Crystal, Symmetry, System, observed, Method, Remark, Result
Co₂Ho₃Ge₄, "C2/m, #12", -, -, r2SCAN meta-GGA, -, volume 18 Å³/atom
Na5Bi2, Ibam, -, -, r2SCAN meta-GGA, the magnetic order is undecided, largest atomic moment 0.14 μB; magnetisation 0.00 T; size of the spin polarisation at Fermi level 0.00 %; lead of parallel spins over the best other order -3 meV per magnetic atom
ordered Hg₀.₂Cd₀.₈Te, "R3m, #160", -, -, r2SCAN+rVV10, -, lattice thermal conductivity in its best direction at 300 K by the Boltzmann equation in r2SCAN 1.56 W/(m K)
Ba2CaCuV2F14, C2/c, -, -, r2SCAN+U, -, energy of formation -3.5 eV/atom
Cr₃BO₆, "Pnma, #62", -, -, HSE06 hybrid DFT, -, calculated band gap 4.2 eV
Ru₂ZrBa₃O₉(11-23) surface, "P6₃/mmc, #194", -, -, r2SCAN meta-GGA, -, surface energy 1.3 J/m2
ZrCe₄Ba₅O₁₅, "C2/m, #12", -, -, "AMSET (r2SCAN's bands fitted to HSE06's, with spin-orbit coupling)", -, mobility of holes at 300 K by AMSET 3.11 cm²/(V s); peak power factor with holes at 300 K by AMSET 4.2 μW/(cm K²); Seebeck coefficient with 10¹⁹ holes per cm³ at 300 K by AMSET 388 μV/K; peak figure of merit with holes at 300 K for an assumed lattice 0.12; mobility of holes at 300 K by AMSET along the second-best axis 3 cm²/(V s); rate at which polar phonons scatter holes in the pure crystal at 300 K 101.6 per ps
WZr₃N₆, "Ia-3, #206", -, -, r2SCAN+rVV10, -, shear modulus 121 GPa; Young's modulus 311 GPa
AlCdCuS₃, "Cm, #8", -, -, "full matrix elements in PBEsol, on HSE06's bands", -, electron mobility from full matrix elements 440 cm²/(V s)
PdSr₄O₆, "R-3c, #167", -, -, r2SCAN meta-GGA, -, energy of formation -2.5 eV/atom
Cs₃Te₂Se₂, "P-1, #2", -, -, r2SCAN+rVV10, -, "spin polarisation of the current, negative for the minority spin 0.00 %; root-mean-square Fermi velocity 3.12 10⁵ m/s; lowest plasma frequency of any direction 0.47 eV; resistivity times mean free path 50.1 10⁻¹⁶ Ω m²; resistivity times mean free path, along the best axis 19.4 10⁻¹⁶ Ω m²; resistivity times mean free path, along the worst axis 279.9 10⁻¹⁶ Ω m²"
CrRh3, P-6m2, (10-10) surface, -, r2SCAN meta-GGA, -, surface energy 2.3 J/m2
ordered Mg₀.₂Zn₀.₈Se, "P3m1, #156", -, -, "strained cells' levels (r2SCAN, without spin-orbit coupling)", -, electrons' deformation potential 5.7 eV
Mg2NiWO6, R3, -, -, r2SCAN+U+rVV10, -, largest atomic moment 1.69 μB; magnetisation 0.00 T; lead of parallel spins over the best other order -4 meV per magnetic atom
SrPd4Sb2, P42/mnm, -, -, "Eliashberg theory (on r2SCAN's linear response, with PBEsol's spin-orbit correction)", -, "Sommerfeld coefficient γ in r2SCAN, with any correction for spin-orbit coupling 10.12 mJ/(mol K²); superconducting temperature by anisotropic Eliashberg theory in r2SCAN, with any correction for spin-orbit coupling 0.1 K; electron-phonon coupling λ 0.37; superconducting temperature by isotropic Eliashberg theory 0.0 K; product of λ and the phonons' mean square energy in r2SCAN, with any correction for spin-orbit coupling 55 meV²; logarithmic mean energy of the phonons that couple in r2SCAN, with any correction for spin-orbit coupling 10.3 meV"
In₄Cs₂O₇, "P-31m, #162", -, -, "Meep, on r2SCAN+rVV10 with the gap of HSE06", -, efficiency of a flat lens's zone at 633 nm 26.2 %
C15 Ni₂Yb, -, -, -, r2SCAN meta-GGA, -, density 11.01 g/cm³; energy above competing phases -35 meV/atom; cohesive energy 4.09 eV/atom; states at Fermi level 1.66 per eV per atom
Ba3Pd6In5, Immm, -, -, DFT (PBEsol), -, "logarithmic mean energy of the phonons that couple, with spin-orbit coupling 7.9 meV; London penetration depth without defects, with spin-orbit coupling 68 nm; coherence length without defects, with spin-orbit coupling 961 nm; product of λ and the phonons' mean square energy, with spin-orbit coupling 49 meV²"
Be₃ScAs₃, "R-3, #148", -, -, r2SCAN+rVV10, -, shear modulus 60 GPa; Young's modulus 144 GPa
AsTeSe₄, "C2/m, #12", -, -, vdW-DF-cx, -, energy of formation 0.0 eV/atom
VCa₂N₃, "C2/c, #15", -, -, r2SCAN meta-GGA, -, density 3.43 g/cm³; energy above competing phases -144 meV/atom; cohesive energy 5.28 eV/atom
Ga₂Ir₂Ca, "P4/nmm, #129", -, -, r2SCAN meta-GGA, -, volume 18 Å³/atom
β-Cr₂CaO₄, -, -, "formation enthalpy = -1830 kJ/mol, or -2.71 eV/atom (298 K, thermochemical tables)", r2SCAN meta-GGA, -, energy of formation -2.7 eV/atom
ScBi₃S₆, "P2₁/m, #11", "temperature: 900, bands: hse06, carriers: holes, doping: 19", -, "AMSET without the carriers' screening of phonons (r2SCAN's bands fitted to HSE06's, with spin-orbit coupling)", -, Seebeck coefficient with 10¹⁹ holes per cm³ at 900 K by AMSET 535 μV/K; peak power factor with holes at 900 K by AMSET 4.2 μW/(cm K²); peak power factor with holes at 900 K by AMSET along the best axis 7.3 μW/(cm K²); ratio of the best axis's peak power factor with holes at 900 K by AMSET to the worst axis's at that doping 8.8; peak figure of merit with holes at 900 K for an assumed lattice 0.33